First-principles data

We ran GGA-PBEsol on Sn3PbO8 [#6] (+2% biaxial strain in the (001) plane) (remark: doubtful: two programs disagree under PBEsol) and found that its calculated electronic band gap is 0.39 eV.

When TiNbMn2 [#123] (on the lattice of HfNbMn2) is calculated with MGGAC (remark: doubtful), the calculated electronic band gap is 0.00 eV.

When ScCuGa2 [Cmcm] is calculated with DFT-LDA, the cell volume per atom is 15.1 Å³ per atom.

We ran r²SCAN on Sc4CoCu3 [#123] and found that its incompressibility is 96 GPa.

When Co3Sn2AgIn2 [#160] is calculated with r2SCAN+rVV10, the DOS within ~0.2 eV of E_F is 0.617 states/eV per atom, the spin polarization near the Fermi level is -35.63 % and the largest single-site spin moment (m_max) is 1.348 Bohr magnetons.

When Ba2Ca2PBiS [#107] is calculated with SOGGA, the E_f is -1.24 eV/atom.

When HfSi3C4 [#38] (Amm2 order) is calculated with PET-OMat-S (machine-learned potential), the cell volume per atom is 11.9 Å³ per atom.

When SbTe3 [Cmcm] is calculated with vdW-DF-cx, the cell volume per atom is 30.6 Å³ per atom.

We ran DFT-LDA on MgCo2B2 [#139] and found that its DOS within ~0.2 eV of E_F is 0.280 states/eV per atom.

We ran HSE06+D3(BJ) on C3H20N4O10 [Fmm2] (at 1 GPa) and found that its electron effective mass is 0.64 m_0.

When Mg5Zr3 [#139] is calculated with r²SCAN, the density ρ is 3.706 g/cc, the avg. NN distance r_NN is 3.077 Å, the lattice parameter along the a axis is 4.345 Å, the cell length c is 18.76 Å and the average first-shell bond length around the Zr site is 3.298 Å.

When V3Co2 [#15] is calculated with GGA-PBEsol, the E_f is -0.06 eV/atom.

We ran r²SCAN on AuSbAs [#198] and found that its cell volume per atom is 22.8 Å³ per atom.

We ran r²SCAN on PdAuSn2 [#164] (at 2 GPa) and found that its Debye temperature Θ_D from the average sound velocity is 202.6 K.

We ran HSE on pyrolusite (MnO2) (+1.5% biaxial strain in the (001) plane, other dimensions held) and found that its calculated electronic band gap is 1.64 eV. Measurements on unstrained MnO2 (P42/mnm) find a band gap of 0.26 eV (powder).

When KTlCdSnTe4 [#23] is calculated with PET-OMat-S (machine-learned potential) (remark: without LO-TO splitting), the ω_max(Γ) is 182 cm⁻¹.